| Formula | Symmetry | System | Theory | Remark | Result | experiment |
|---|---|---|---|---|---|---|
| LaScPS | R3m | on the lattice of LaYPS | DFT-r2SCAN | - | resistivity–mean free path product in the basal plane 18.22 10⁻¹⁶ Ω m²; c-axis resistivity–mean free path product 19.03 10⁻¹⁶ Ω m² | - |
| trigonal InAl₅N₆ | P3m1 | - | MGGAC | - | computed lowest direct bandgap 2.040 eV | - |
| cubic AgAu₄Sn | F4̄3m | - | DFT-r2SCAN | - | V/N 19.8 Å³ per atom | - |
| SnGe2Si7 | R3m | - | DFT-PBEsol | - | ΔHf 0.06 eV/atom | - |
| monoclinic Fr₂Na₃Br₂Cl₃ | Cm | - | r2SCAN+D3(BJ)-ATM | - | electron effective mass 0.36 m_0 | - |
| cubic CaIn₃ | Pm3̄m | - | DFT-HSE06 | without LO-TO splitting | highest phonon wavenumber at q = 0 (without LO–TO splitting) 181 1/cm | - |
| Al3As2Sb | I-4m2 | - | PBEsol on HSE06 bands + spin-orbit coupling | - | mean mobility of electrons over crystal directions at 300 K 373.4 cm2/V·s; μe in the basal plane at 300 K 429.4 cm2/V·s; electron mobility along the c axis at 300 K 261.4 cm2/V·s; electron mobility at 300 K averaged over directions in the strained plane 429.4 cm2/V·s; electron mobility μe normal to the strain plane at 300 K 261.4 cm2/V·s; isotropically averaged hole mobility (T = 300 K) 565.6 cm2/V·s | - |
| orthorhombic Na₃AlP₂ | Ibam | - | PET-OMAD-S+D3(BJ) (machine-learned potential) | - | V/N 20.4 Å³ per atom | volume 22.63 Å³/atom (diffraction) |
| CaSr4Se3S2 | Cm | - | DFT-PBEsol | without LO-TO splitting | highest phonon wavenumber at q = 0 (without LO–TO splitting) 227 1/cm | - |
| tetragonal Li₂ScBS₄ | I4̄ | - | HSE12s+SOC | - | computed lowest direct bandgap 3.896 eV | - |
| trigonal Cs₂AgRhCl₆ | P3̄m1 | (101̄0) in-plane biaxial strain of -1% | DFT-r2SCAN | - | V/N 29.0 Å³ per atom | - |
| monoclinic MgMn₃SeTe₃ | C2 | - | DFT-HSE06 | - | largest single-site spin moment (m_max) 4.444 Bohr magnetons | - |
| tetragonal CuGa₃As₂Se₂ | P4̄m2 | - | DFT-r2SCAN | without LO-TO splitting | highest phonon wavenumber at q = 0 (without LO–TO splitting) 277 1/cm | - |
| GaAl3N2P2 | P3m1 | +4.5% biaxial strain in the (0001) plane | DFT-r2SCAN | - | E(ε) − E(0) 38.81 meV atom⁻¹; mean in-plane normal stress in the tension-positive convention 8.176 GPa | - |
| InAl3P3As | Pm | - | DFT-HSE06 | - | average nearest-neighbor distance at the 4-coordinate In site 2.544 Å | - |
| Ag3NbS2TeSe | Cm | +2% biaxial strain in the (001) plane | DFT-PBEsol | - | static εr 6.4 | - |